{"formula": "Ni2 Ru3", "sg": "#65", "xc": "DFT-PBEsol", "bulk modulus B0 [GPa]": 292}
{"formula": "kesterite Cu₂ZnGeTe₄", "case": "+1% biaxial strain in the (110) plane, other dimensions held", "xc": "DFT-r2SCAN", "E(ε) − E(0) [meV/atom]": 2.130, "average in-plane normal stress (+ tensile, − compressive) [GPa]": 1.227}
{"formula": "Ga1 Pd5", "sg": "#189", "xc": "rSCAN", "remark": "doubtful: it includes the strain energy of another functional's geometry", "E_f [eV atom⁻¹]": -0.33}
{"formula": "Cd1 S1 Se4 Zn4", "sg": "#160", "xc": "vdW-DF3-opt1", "calculated VBM–CBM gap [eV]": 0.66}
{"formula": "Zn3PdAg", "sg": "C2/c", "case": "at 2.5 GPa", "xc": "DFT-PBEsol", "calculated VBM–CBM gap [eV]": 0.00}
{"formula": "Mg2 Se1 Te1", "sg": "#156", "case": "+2.25% shear strain between [0001] and [1-100]", "xc": "DFT-r2SCAN", "remark": "without LO-TO splitting", "highest phonon wavenumber at q = 0 (without LO–TO splitting) [cm^-1]": 296}
{"formula": "Bi4 Ga4 Hg1 Se1", "sg": "#160", "xc": "DFT-r2SCAN", "lowest optical phonon frequency at Γ (imaginary shown as negative) [cm^-1]": 19.35}
{"formula": "GaBi", "sg": "Fm-3m", "xc": "DFT-PBEsol", "N(E) within ~0.2 eV of EF [states/eV per atom]": 0.567, "Fermi velocity averaged over the Fermi surface [10⁵ m/s]": 12.52}
{"formula": "Bi4 S3 Sb2", "sg": "#164", "xc": "DFT (LDA)", "calculated direct band gap [eV]": 0.633}
{"formula": "Cu2 Ti3", "sg": "#139", "case": "at 2 GPa", "xc": "EAM (force field)", "mean atomic volume [Å^3/atom]": 15.2}
{"formula": "Mo1 S5 Te1 V2", "sg": "#156", "xc": "rVV10", "total magnetic moment per atom [μ_B/atom]": 0.18}
{"formula": "Al1 In2 Mg1 Sr1", "sg": "#119", "xc": "DFT-r2SCAN", "E_f [eV atom⁻¹]": -0.37}
{"formula": "Ba1 N1 Nb1 O2", "sg": "#99", "xc": "DFT-HSE06", "highest Γ-point phonon frequency of the simulation cell [cm^-1]": 958.0}
{"formula": "Nb3Pb", "sg": "Cmcm", "xc": "DFT-PBEsol", "ρ_calc [g/cm^3]": 10.65, "mean nearest-neighbor separation [Å]": 2.781, "lattice constant a [Å]": 5.821, "unit-cell parameter b [Å]": 10.65, "cell parameter along the c axis [Å]": 4.885, "mean bond length between the Nb site and its 10 nearest neighbours [Å]": 2.947}
{"formula": "Ca1 F6 K2 Zn1", "sg": "#225", "xc": "PBEsol+D3", "hole eff. mass (directional harmonic avg.) [m0]": 2.019}
{"formula": "CsCl-type ruthenium monosilicide", "sg": "#221", "case": "+2.25% shear strain between [110] and [001]", "xc": "AM05", "N(E) within ~0.2 eV of EF [states/eV per atom]": 0.107, "E(ε) − E(0) [meV/atom]": 1.846, "shear stress σs [GPa]": 2.214}
{"formula": "Cu2 S3 Si1", "sg": "#36", "case": "+2% uniaxial strain along [100], other dimensions held", "xc": "DFT-HSE06", "calculated direct band gap [eV]": 2.780, "E(ε) − E(0) [meV/atom]": 2.688, "uniaxial stress (+ tensile, − compressive) [GPa]": 2.370, "lab value": "unstrained Cu2 S3 Si1 (Cc): band gap = 2.56 eV (powder)"}
{"formula": "Br2 Pb2 Te1", "sg": "#166", "xc": "vdW-DF3-opt2", "calculated VBM–CBM gap [eV]": 1.63}
{"formula": "Al2 Cu2 S3 Se1", "sg": "#5", "case": "+2% uniaxial strain along [010], other dimensions held", "xc": "PET-OMAD-S (machine-learned potential)", "lowest optical phonon frequency at Γ (imaginary shown as negative) [cm^-1]": 68.84}
{"formula": "Hf2 Nb7", "sg": "#12", "xc": "DFT (LDA)", "N(E) within ~0.4 eV of EF [states/eV per atom]": 1.407}
{"formula": "Mg3 O4 Zn1", "sg": "#47", "xc": "DFT-PBEsol", "mean atomic volume [Å^3/atom]": 9.4}
{"formula": "Al1 Cu2", "sg": "#225", "xc": "DFT-r2SCAN", "N(E) within ~0.2 eV of EF [states/eV per atom]": 0.376, "Fermi velocity averaged over the Fermi surface [10⁵ m/s]": 11.43}
{"formula": "Mg1 Pd5", "sg": "#65", "case": "at 4.5 GPa", "xc": "HISS", "N(E) within ~0.2 eV of EF [states/eV per atom]": 0.513}
{"formula": "Ba1 Sn2 Sr1 Te4", "sg": "#10", "xc": "DFT-PBEsol", "lowest optical phonon frequency at Γ (imaginary shown as negative) [cm^-1]": 37.61}